## Cd2BiAsS6 [P-31m], P-31m order with 33% unlike pairs
PET-MAD-S 1.6 (machine-learned potential) results
V/N: 25.1 Å³/atom

## 2H-LiNbS2 [P63/mmc]
GGA-PBE results
wavenumber of the lowest-lying optical phonon at the Brillouin zone centre (negative if imaginary): 57.17 cm⁻¹
one-third of the trace of the high-frequency dielectric tensor: 12.03
n_avg (long-wavelength limit, mean over directions): 3.469

## PbTe2Zn [R-3m, No. 166]
PET-OMAD-S (machine-learned potential) results
V/N: 27.5 Å³/atom

## CoNi3Si4 [Pm, No. 6], +1% axial strain in the [010] direction
GGA-PBE results
density of electronic states g(E) within roughly 0.2 eV on either side of the Fermi level: 0.292 states/eV per atom
uniaxial tensile stress (negative in compression): 0.270 GPa

## CoCuNb6 [Pm-3, No. 200], +1.6% axial strain in the [001] direction
revTPSS results
density of electronic states g(E) within roughly 0.2 eV on either side of the Fermi level: 0.970 states/eV per atom

## hafnium titanate [P21/m, No. 11], +3.6% [010] uniaxial strain, lateral dimensions fixed
SevenNet-l3i5+D3(BJ) (machine-learned potential) results
E_strain: 9.130 meV atom⁻¹
uniaxial tensile stress (negative in compression): 7.116 GPa

## RuNiGe2 [Pmn21]
PET-OMat-S+D3(BJ) (machine-learned potential) results
ΔHf: -0.31 eV per atom

## Ga4GeTe7 [P-3m1, No. 164]
HSE results
calculated band gap Eg: 0.00 eV

## GeSi [P-3m1, No. 164], +1.5% isotropic strain within the (0001) plane
LAK results
E_strain: 6.422 meV atom⁻¹
half-trace of the in-plane stress tensor (compression negative): 3.022 GPa

## MoP3TaW [Amm2, No. 38]
GGA-PBEsol results
V/N: 14.6 Å³/atom

## Cd3In [Immm, No. 71]
GGA-PBEsol results
cell length a: 2.926 Å
unit-cell edge length b: 5.547 Å
lattice constant c: 11.12 Å
mass per unit volume: 8.319 g cm⁻³
average nearest-neighbor distance: 2.926 Å
minimum distance from In to its nearest neighbors: 2.926 Å

## BrCl4Li5 [I4/mmm, No. 139]
GGA-PBEsol results
elastic constant C13: 19.82 GPa
elastic constant C33: 59.98 GPa
elastic constant C44: 23.75 GPa

## stannite Cu2HgSe4Sn
GGA-PBE results
ΔHf: -0.28 eV per atom

## GaN2Y [Cm, No. 8]
PET-OMAD-S (machine-learned potential) results
B0: 135 GPa

## fcc gold
WC results
density of electronic states g(E) within roughly 0.2 eV on either side of the Fermi level: 0.285 states/eV per atom
⟨vF⟩: 13.37 10⁵ m/s
arithmetic mean of the Voigt and Reuss shear moduli: 23.52 GPa
Young's modulus (Voigt–Reuss–Hill average): 67.51 GPa
elastic constant C11: 190.5 GPa
elastic constant C12: 164.3 GPa
experimental value: shear modulus 28 GPa (hard), Young's modulus 80 GPa (fcc, 293 K), C11 192.3 GPa (fcc, 298 K), C12 157 GPa (fcc, single crystal, 298 K)

## O12Ru2Sr6Zn [C2/m, No. 12]
PET-OMAD-S+D3(BJ) (machine-learned potential) results
V/N: 13.2 Å³/atom

## Pt4In5Ga3 [P-43m]
r²SCAN results
cell length a: 6.245 Å
mass per unit volume: 10.66 g cm⁻³
average nearest-neighbor distance: 2.684 Å

## MoO9Re2 [P4/mmm, No. 123]
GGA-PBEsol results
mass per unit volume: 6.307 g cm⁻³
average nearest-neighbor distance: 1.877 Å
cell length a: 3.772 Å
lattice constant c: 11.33 Å
mean bond length between the Mo site and its 6 nearest neighbours: 1.897 Å

## Cd3Cu2O8Sn3 [C2, No. 5]
SevenNet-0+D3(BJ) (machine-learned potential) results
remark: doubtful: it relaxed to a cell whose proportions differ from the given one's by over 8%
wavenumber of the lowest-lying optical phonon at the Brillouin zone centre (negative if imaginary): 31.00 cm⁻¹

## RuNb2N3 [I4/mmm]
MACE-MPA-0 (machine-learned potential) results
remark: doubtful: it relaxed to a cell whose proportions differ from the given one's by over 8%
B0: 350 GPa

## rock-salt indium(II) telluride, at 1.5 GPa
GGA-PBE results
density of electronic states g(E) within roughly 0.2 eV on either side of the Fermi level: 0.481 states/eV per atom

## HfSe4V [P2/m, No. 10], +0.75% isotropic strain within the (100) plane
PBE+D3(BJ) results
remark: doubtful: the average over energy may be far from the value at the Fermi level itself, and can even change the other way
density of electronic states g(E) within roughly 0.2 eV on either side of the Fermi level: 0.465 states/eV per atom
spin polarisation of the electronic states near the Fermi level: 73.99 %

## AlGaIn2O4 [P-3m1, No. 164]
GGA-PBEsol results
remark: doubtful: the k-mesh, or the interpolation on it, may be too coarse
elastic constant C44: 51.39 GPa
ν_VRH: 0.265
aggregate compressional wave velocity VP: 6.342 km/s
shear sound speed (polycrystalline): 3.587 km/s
Debye temperature ΘD from the average sound velocity: 515.9 K

## GeN4Si2 [P21/m, No. 11], +2% axial strain in the [010] direction
GGA-PBEsol results
V/N: 11.2 Å³/atom

## rutile SnO2 [P42/mnm], +2% uniaxial strain along [100], other dimensions held
HSE06@PBE results
calculated minimum direct band gap: 2.519 eV
experimental value: unstrained SnO2 (rutile, P42/mnm): band gap 3.8 eV (powder, UV-vis-NIR diffuse reflectance)

## LiGaBr4, sheet
HSE results
calculated minimum direct band gap: 3.331 eV

## Mo4S4SeTe3 [Cm, No. 8]
SevenNet-l3i5+D3(BJ) (machine-learned potential) results
arithmetic mean of the Voigt and Reuss shear moduli: 15.42 GPa
Young's modulus (Voigt–Reuss–Hill average): 41.87 GPa
ν_VRH: 0.358

## Br3Cs2I3W [R3m, No. 160]
GGA-PBEsol results
density of electronic states g(E) within roughly 0.2 eV on either side of the Fermi level: 1.143 states/eV per atom

## AlCuEuF6 [P-31c, No. 163]
PBE+U results
ΔHf: -3.34 eV per atom

## AlN [P-6m2]
PBEsol+D3(BJ) results
remark: doubtful: it includes the strain energy of another functional's geometry
energy difference ΔE with respect to the wurtzite phase: 717.5 meV atom⁻¹

## Ag10Cu2SbSn3 [Pm, No. 6]
GGA-PBE results
ΔHf: 0.03 eV per atom

## silicon(IV) selenide [I-42d, No. 122]
GGA-PBE results
remark: without LO-TO splitting
top zone-centre optical mode: 430 cm⁻¹
experimental value: SiSe2 (bulk chain structure of edge-sharing tetrahedra, Ibam): highest zone-centre phonon 515 cm⁻¹ (Raman)